DFT results

Calculations on In2WO6 in I-42m, no. 121 with r2SCAN yield a cell volume per atom of 13.0 A^3/atom.

With PBEsol, we obtain for Ga4Al3PAs6 in R3m an electron band mass of 0.06 m₀.

With HSE06, we obtain for LaOsAl4 in Pmma, no. 51 (+2.4% biaxial strain parallel to (010), zero out-of-plane strain) a mean density of states in a window of roughly ±0.4 eV centred on EF of 0.317 states/eV per atom.

With PBEsol, we obtain for CaPd6Bi in Cmmm, no. 65 (atomic ordering with Cmmm symmetry) a cell volume per atom of 16.6 A^3/atom.

Calculations on Hf3MoSe6 in R-3, no. 148 with PBEsol yield a calculated E_gap of 0.00 eV.

With PBEsol, we obtain for MnPd in P4/mmm, no. 123 an a of 2.783 Å, a cell length c of 3.621 Å, a crystallographic density Dx of 9.559 g/cm3, an average nearest-neighbor distance ⟨dNN⟩ of 2.674 Å, a min. Mn–1NN distance of 2.674 Å and a longest center-to-vertex distance in the Mn coordination polyhedron of 2.783 Å. In experiments on it, a = 2.877, c = 3.585 Å (diffraction).

Calculations on ZrWV2C4 in C2/m, no. 12 with PBEsol yield a B0 of 300 GPa.

With r2SCAN, we obtain for Fe12NiPd3 in Pm-3m, no. 221 a mean density of states in a window of roughly ±0.4 eV centred on EF of 0.723 states/eV per atom, a spin polarisation near the Fermi level of -63.70 % and a largest atomic spin magnetic moment of 3.155 μ_B.